First-principles data

## TiSiC$_2$ (P6$_3$mc)
PBEsol results
cell volume per atom: 11.6 Å³/atom

## Ruddlesden-Popper Sr$_3$Fe$_2$O$_6$
rigid-ion Morse (force field) results
cell volume per atom: 13.9 Å³/atom

## HfZrO4 (P21)
HSE06@PBE results
computed band gap E$_g$: 6.05 eV

## BaMoP$_2$O$_8$ (C2/m), -1% uniaxial strain along [001]
PBEsol results
lattice parameter a: 8.409 Å
b-axis length: 5.285 Å
c lattice constant: 7.690 Å
ρ$_{calc}$: 4.122 g/cm3
mean nearest-neighbour (NN) spacing: 1.678 Å
shortest Ba nearest-neighbour distance: 2.775 Å
lab value: BaMoP2O8 (C2/m): a = 8.178, b = 5.278, c = 7.802 Å (2 K, high-resolution neutron powder diffraction, on the paper's own axes)

## WTiO4 (Pmmm), +3% biaxial strain in the (100) plane
PBEsol results
N(E) within ~0.4 eV of E$_F$: 0.413 states/eV per atom
E$_{strain}$: 24.10 meV atom⁻¹
average in-plane stress (σ$_{xx}$ + σ$_{yy}$)/2 (tensile > 0): 12.03 GPa

## InScAl$_2$N$_4$ (R-3m)
PBEsol results
cell volume per atom: 10.1 Å³/atom

## GaAlN$_2$ (R-3m)
PET-MAD-S 1.6+D3(BJ) (machine-learned potential) results
remark: without LO-TO splitting
highest-frequency Γ mode without LO–TO splitting: 720 cm-1

## Mg2ZnO3 (P3m1)
PET-OMat-S (machine-learned potential) results
cell volume per atom: 12.3 Å³/atom